orthorhombic CsTmCdTe$_{3}$ in Cmcm, no. 63 by r2SCAN meta-GGA => unit-cell parameter a 4.489 Å, unit-cell parameter c 11.780 Å; vs experimental value: a = 4.457, b = 16.824, c = 11.696 Å (293 K, diffraction, on the paper's own axes)
L12 ErPt$_{3}$ by r²SCAN+D3 => unit-cell parameter a 4.045 Å; vs experimental value: a = 4.052 Å (X-ray powder diffraction)
orthorhombic Sr$_{2}$SnS$_{3}$F$_{2}$ in Pnma, no. 62 by HSE06 hybrid DFT => E$_{form}$ -2.30 eV per atom
ε-iron monosilicide by HSEsol => site-resolved spin magnetic moment of Fe 1.88 μ_B
monoclinic GeP in C2/m by DFT (PBEsol) => E$_{form}$ -0.02 eV per atom; vs experimental value: formation enthalpy -21 kJ/mol (298.15 K)
matlockite-type barium chlorofluoride in P4/nmm, no. 129 by r2SCAN meta-GGA => B$_{0}$ 46 GPa; vs experimental value: bulk modulus 62 GPa
rhombohedral cobalt titanium trioxide in R$\bar{3}$, no. 148 by PBEsol, harmonic, on the crystal relaxed again in that (remark: without LO-TO splitting) => highest Γ-point phonon frequency 647 cm-1; vs experimental value: highest zone-centre phonon 695 cm⁻¹ (powder, Raman spectroscopy)
cubic rhodium triantimonide in Im$\bar{3}$, no. 204 by PBE0 => E$_{form}$ -0.60 eV per atom; vs experimental value: formation enthalpy -135.2 kJ/mol (powder, high-temperature direct synthesis calorimetry)
orthorhombic Gd$_{4}$GaSbS$_{9}$ in Aea2, no. 41 by rVV10 (remark: in its own antiferromagnetic order) => magnetic moment 0.00 μB/atom
hexagonal SrIn$_{2}$As$_{2}$ in P6$_{3}$/mmc, no. 194 by r²SCANh => theoretical smallest valence-to-conduction band separation at the same k-point 0.42 eV
monoclinic Tl$_{2}$CeP$_{2}$S$_{7}$ in P2$_{1}$/c, no. 14 by r²SCAN+D4 => site-resolved spin magnetic moment of Ce 0.99 μ_B
Ti$_{2}$GeC MAX phase in P6$_{3}$/mmc, no. 194 by r2SCAN meta-GGA => elastic tensor component C$_{33}$ 315 GPa, elastic tensor component C$_{44}$ 125 GPa, elastic tensor component C$_{66}$ 111 GPa
orthorhombic potassium triniobate in Cmcm, no. 63 by LAK => theoretical smallest valence-to-conduction band separation at the same k-point 3.38 eV
orthorhombic perovskite lanthanum indium oxide by rev-vdW-DF2 => unit-cell parameter a 5.980 Å, unit-cell parameter b 8.263 Å, unit-cell parameter c 5.736 Å; vs experimental value: a = 5.932, b = 8.214, c = 5.718 Å (powder XRD, on the paper's own axes)
3R-LaCuO$_{2}$ by PBEsol, harmonic, on the crystal relaxed again in that => highest zone-centre mode frequency (LO/TO splitting included) 695 cm-1
orthorhombic aluminum chloride oxide in Pmmn, no. 59 by MS2 => unit-cell parameter a 3.141 Å, unit-cell parameter b 3.623 Å, unit-cell parameter c 8.309 Å; vs experimental value: a = 3.61, b = 3.62, c = 7.67 Å (diffraction, on the paper's own axes)
tetragonal dimercury difluoride in I4/mmm, no. 139 by HSEsol => unit-cell parameter a 3.667 Å, unit-cell parameter c 10.861 Å; vs experimental value: a = 3.67, c = 10.9 Å (D3_1 type)
orthorhombic Cs$_{2}$AgF$_{4}$ in Cmce, no. 64 by revPBE+D3 => magnetic moment 0.14 μB/atom; vs experimental value: saturation moment per atom 0.1143 μB (K2NiF4-type layered perovskite, powder, 5 K, field-magnetization scan)
hexagonal YCo$_{3}$B$_{2}$ in P6/mmm, no. 191 by r²SCAN+rVV10 => unit-cell parameter a 5.019 Å, unit-cell parameter c 2.935 Å; vs experimental value: a = 5.031, c = 3.036 Å (polycrystal, powder XRD)
Al2W3O12 in Pbcn by optB88-vdW => E$_{form}$ -2.63 eV per atom
tetragonal HoAu$_{2}$ in I4/mmm, no. 139 by SCAN => cell volume per atom 19.9 Å3/atom; vs experimental value: volume 20.15 Å³/atom (diffraction)
frankdicksonite (barium difluoride) by r²SCAN+D3 => B$_{0}$ 63 GPa; vs experimental value: bulk modulus 57 GPa (cubic, 293 K, polycrystal average from single-crystal data)
Ti3GeC2 in P63/mmc, on the r2SCAN structure by RPA => B$_{0}$ 184 GPa; vs experimental value: bulk modulus 179 GPa (anvil cell compression)
rhombohedral bismuth iron oxide in R3c, no. 161 by HSE06 hybrid DFT => B$_{0}$ 97 GPa; vs experimental value: bulk modulus 100 GPa (powder, synchrotron XRD in a diamond anvil cell at room temperature)